Computed values

Ga3Al2P3As2 (space group Imm2) by r2SCAN meta-GGA => volume per atom 21 Å³/atom
rock-salt KBr (space group Fm-3m) by GGA-PBE => volume per atom 38 Å³/atom [lab value: volume 35.69 Å³/atom (diffraction)]
Li2Ag4CoO4 (space group P42/nmc) by PBE+U => volume per atom 13 Å³/atom
Mn2NiCu (space group #160) by r2SCAN meta-GGA => volume per atom 11 Å³/atom
WO3 (space group Pm-3m), -1% uniaxial strain along [110] by r2SCAN meta-GGA => volume per atom 14 Å³/atom [lab value: unstrained WO3 (P21/c): volume 13.24 Å³/atom (diffraction)]
orthorhombic SnSe (space group #62), (100) biaxial strain, ε = +1.2% by rev-vdW-DF2 => volume per atom 28 Å³/atom [lab value: unstrained SnSe (Fm-3m): volume 27.27 Å³/atom (diffraction)]
Ta6C5 (space group C2/m) by GGA-PBEsol => volume per atom 12 Å³/atom
ThPt2Si2 (space group P4/nmm), -3% biaxial strain in the (001) plane by r2SCAN meta-GGA => volume per atom 18 Å³/atom
HfTiO4 (space group #119) by GGA-PBE => volume per atom 13 Å³/atom
Pb2ZrHfO6 (space group #160) by GGA-PBE => volume per atom 15 Å³/atom
MgZnAl4O8 (space group #216) by GGA-PBEsol => volume per atom 9 Å³/atom
Hf3Zr2N5 (space group #71), (100) biaxial strain, ε = +2% by GGA-PBE => volume per atom 12 Å³/atom
Cd3Ta (space group #139), external pressure of 8 GPa by GGA-PBE => volume per atom 19 Å³/atom
ScIn3B3 (space group #160), (0001) biaxial strain, ε = +4.5% by PET-OMat-S (machine-learned potential) => volume per atom 22 Å³/atom
ZrTiGe2 (space group #51), (001) biaxial strain, ε = -2% by MACE-MPA-0 (machine-learned potential) (remark: doubtful) => volume per atom 17 Å³/atom
NiAl2 (space group Immm) by DFT-LDA => volume per atom 13 Å³/atom
SrSb2Ta2O9 (space group #139), external pressure of 4 GPa by r2SCAN meta-GGA => volume per atom 13 Å³/atom
NaWO3 (space group #221) by r2SCAN meta-GGA => volume per atom 12 Å³/atom [lab value: volume 11.41 Å³/atom (diffraction)]
BaSrRu2O6 (space group #38), (100) biaxial strain, ε = -0.75% by GGA-PBE => volume per atom 13 Å³/atom
AlCNi3 (space group Pm-3m) by GGA-PBE => volume per atom 11 Å³/atom
Ca2H2ClBr (space group #99) by PBE+D3(BJ) => volume per atom 18 Å³/atom
Ag2CuAl (space group #25) by SevenNet-l3i5 (machine-learned potential) => volume per atom 16 Å³/atom
MgTa2O6 (space group #136) by GGA-PBEsol => volume per atom 11 Å³/atom [lab value: volume 11.38 Å³/atom (diffraction)]
CsRbPtCl6 (space group #216), external pressure of 4.5 GPa by PET-OMat-S (machine-learned potential) => volume per atom 25 Å³/atom